Computed values

Crystal, Space group, System, Functional, Remark, Result, experiment
YCu4Al2, "I4/mmm, No. 139", "(101) face, 7.9 Å film", PET-OMat-S (machine-learned potential), -, surface energy γ 1.41 J m⁻², -
Tl2HSBr, "P21/m, No. 11", "(100) face, 6.0 Å film", PBEsol, -, calculated VBM–CBM gap 2.15 eV, -
Ti5Ru4Cu, P4/m, -, HSE06, -, "near-Fermi-level density of states (DOS, window half-width ≈ 0.4 eV) 0.427 states/eV per atom", -
WAl, -, "film with its surfaces parallel to the (001) planes, about 12 Å thick ({100} on the underlying cubic axes), with Si for the outermost Al", mTASK, -, work function φ 4.18 eV, -
Mg2Co3CuO8, "R3m, No. 160", "neutral antisite copper on the magnesium sublattice (CuMg) (4-fold site), 28-atom cell", HSE06, -, calculated largest gap near E_F 1.169 eV; calculated energy gap between occupied and unoccupied states 0.525 eV; total magnetization of the cell 5 μ_B; largest local spin magnetic moment μ_spin 0.809 μ_B, -
cesium hexabromotungstate(IV), "Fm-3m, No. 225", -, r2SCAN+rVV10, -, "near-Fermi-level density of states (DOS, window half-width ≈ 0.2 eV) 1.377 states/eV per atom", -
AuGaTe2, "I-42d, No. 122", -, PET-OMat-S+D3(BJ) (machine-learned potential), -, K_0 53 GPa, -
TaMo7, R-3m, "(10-10) surface, 5.1 Å film", HSE06, -, "near-Fermi-level density of states (DOS, window half-width ≈ 0.2 eV) 0.687 states/eV per atom", -
Ni5Si, "Cmmm, No. 65", "neutral interstitial nitrogen (N_i), 36-atom cell", PBEsol, doubtful, total magnetization of the cell 0.001 μ_B, -
uranyl metaborate, "C2/c, No. 15", -, MACE-MPA-0+D3(BJ) (machine-learned potential), -, average volume per atom 13.2 Å3/atom, volume 12.85 Å³/atom (diffraction)
Y5Ru4Ga, "P4/mmm, No. 123", "(101) face, 13.3 Å film", r2SCAN, -, work function φ 3.54 eV, -
ZrPdGe, "Pnma, No. 62", -, r2SCAN, -, enthalpy of formation -0.96 eV per atom, -
PbCd4S3Se2, "C2/m, No. 12", "zinc on the cadmium site (ZnCd) (next to 3 S and 3 Se), 1 in 12", HSE06, -, substitution energy 0.13 eV, -
FeCo2Al3, P4/mmm, "(110) surface, 6.0 Å film", PBEsol, -, surface energy γ 2.44 J m⁻², -
ordered Cd0.8Zn0.2S0.8Te0.2, "R3m, No. 160", "(11-20) face, 4.1 Å film", r2SCAN+D3(BJ), -, E_vac − E_VBM 6.09 eV, -
Mn2CoNi, "I-4m2, No. 119", "(100) face, 7.0 Å film", HSE06, -, net spin moment 2.67 μB/atom, -
L12 TiRh3, -, "tungsten on the titanium site (WTi), 1 in 8", r2SCAN+SOC, -, "near-Fermi-level density of states (DOS, window half-width ≈ 0.4 eV) 0.759 states/eV per atom", -
Ba3NiO5, "I4/mcm, No. 140", "sulfur on the oxygen site (SO) (next to 6 Ba), 1 in 20", HSE06, -, "near-Fermi-level density of states (DOS, window half-width ≈ 0.4 eV) 0.075 states/eV per atom; near-E_F spin polarization -42.47 %; total magnetization of the cell 16 μ_B; largest local spin magnetic moment μ_spin 2.109 μ_B", -
ordered Sr2GaSi0.5Ge0.5N, "Pm, No. 6", -, r2SCAN, -, "Hill-averaged shear modulus G_H 36.99 GPa; Young's modulus E in the Hill approximation 90.37 GPa; energy of mixing ΔE_mix (reference states: Sr2GaGeN and Sr2GaSiN, both in space group P21/m) 0.175 meV/atom; ν (Hill average) 0.221; v_L (polycrystal) 4.841 km/s; v_t (polycrystal) 2.896 km/s", -
CaAl2Si2, "P63/mmc, No. 194", "arsenic on the silicon site (AsSi), 1 in 12", r2SCAN, -, "near-Fermi-level density of states (DOS, window half-width ≈ 0.4 eV) 0.143 states/eV per atom", -
wurtzite MgSe, P63mc, "Zr substituting for Mg, 1 in 36", r2SCAN, -, a 4.234 Å; lattice parameter c 6.812 Å; average bond length at the dopant site (4 nearest neighbors) 2.707 Å; volumetric strain based on volume per atom 0.516 %, -
La2YO3, "P-3m1, No. 164", "neutral antisite yttrium on the lanthanum sublattice (YLa), 24-atom cell, from the pure elements", PBEsol, -, defect formation energy 0.21 eV, -
Pd6CuGa5, "P2/m, No. 10", "(001) face, 6.1 Å film", HSE06, -, calculated VBM–CBM gap 0.00 eV, -
Ba2ZnAl, "R3m, No. 160", "(11-20) face, 8.9 Å film", r2SCAN, -, "near-Fermi-level density of states (DOS, window half-width ≈ 0.2 eV) 1.078 states/eV per atom", -
HfPt2S6, "R-3, No. 148", "two-dimensional crystal, 3 layers", r2SCAN+D3(BJ), -, E_vac − E_VBM 6.31 eV, -
Sr2NiGe, R3m, "(11-20) surface, 6.3 Å film", PBEsol, -, work function φ 2.92 eV, -
Y6LaSbO12, R-3, -, HSE06, doubtful: it includes the strain energy of another functional's geometry, "energy of mixing ΔE_mix (reference states: Y3SbO6 and Y3LaO6, both in space group R-3) 9.355 meV/atom", -
Mg2Sc6C, "Fm-3m, No. 225", "neutral magnesium-site vacancy (VMg), 36-atom cell, from the pure elements", TM, doubtful: it includes the strain energy of another functional's geometry, defect formation energy 2.50 eV, -
La3Co, "Pnma, No. 62", -, r2SCAN, -, "near-Fermi-level density of states (DOS, window half-width ≈ 0.4 eV) 1.061 states/eV per atom", -
Y4PtAu3, "Pmm2, No. 25", "neutral yttrium-site vacancy (VY) (next to 5 Au and 2 Pt), 32-atom cell, from the pure elements", r2SCAN, -, defect formation energy 3.19 eV, -
Sr2Pd3InSn4, "P-4m2, No. 115", "neutral antisite palladium on the tin sublattice (PdSn) (site 3 of 3), 30-atom cell, from the pure elements", HSE06, doubtful: it includes the strain energy of another functional's geometry, defect formation energy 0.31 eV, -
Cs2PoBr6, "Fm-3m, No. 225", "aluminum on the polonium site (AlPo), 1 in 4", r2SCAN, -, calculated largest gap near E_F 2.699 eV; calculated energy gap between occupied and unoccupied states 0.000 eV, -